{"formula": "Ti6RhNi5", "sg": "C2/m", "case": "(100) surface, 12.7 Å film", "xc": "PBEsol", "electronic DOS in a window of about ±0.2 eV centered on the Fermi energy [states/eV per atom]": 1.170}
{"formula": "Sc5GeSe2S3", "sg": "C2/m, #12", "xc": "HSE12s", "electronic DOS in a window of about ±0.4 eV centered on the Fermi energy [states/eV per atom]": 0.189, "ΔH_mix relative to Sc5GeSe5 (C2/m) and Sc5GeS5 (C2/m) [meV/atom]": 13.19}
{"formula": "manganese platinum selenide (MnPt2Se6)", "case": "neutral Se-on-Pt antisite defect (Se_Pt) in a sheet, 27-atom simulation cell", "xc": "PBEsol", "net spin magnetic moment per cell [μ_B]": 9, "highest spin magnetic moment among all atomic sites [μ_B]": 2.998}
{"formula": "intermetallic Pt7Cu", "sg": "Fm-3m, #225", "case": "Pb atom occupying a Cu lattice site (Pb_Cu), 1 in every 4 substituted", "xc": "r²SCAN", "remark": "doubtful", "energy of substitution [eV]": 0.36}
{"formula": "cesium rubidium bromide (CsRb4Br5)", "sg": "Immm, #71", "case": "(010) surface, slab thickness = 10.4 Å", "xc": "r²SCAN", "VBM depth below vacuum [eV]": 6.04}
{"formula": "cobalt aluminum germanide (CoAl6Ge2)", "sg": "P31m, #157", "case": "neutral Al-on-Ge antisite defect (Al_Ge), 27-atom simulation cell", "xc": "r2SCAN+SOC", "electronic DOS in a window of about ±0.4 eV centered on the Fermi energy [states/eV per atom]": 0.236}
{"formula": "cobalt iron germanide (Co2FeGe)", "sg": "Pm-3m, #221", "xc": "MS-PBEl", "total magnetic moment per atom [μB per atom]": 1.49, "expt.": "Co2FeGe (Fm-3m): saturation moment per atom = 1.525 μB (polycrystal, magnetometry)"}
{"formula": "TiPtSe3Te", "sg": "P3m1", "case": "neutral Se vacancy (site 1 of 3), 24-atom cell, from the pure elements", "xc": "vdW-DF", "remark": "doubtful: it includes the strain energy of another functional's geometry", "formation enthalpy [eV]": 2.60}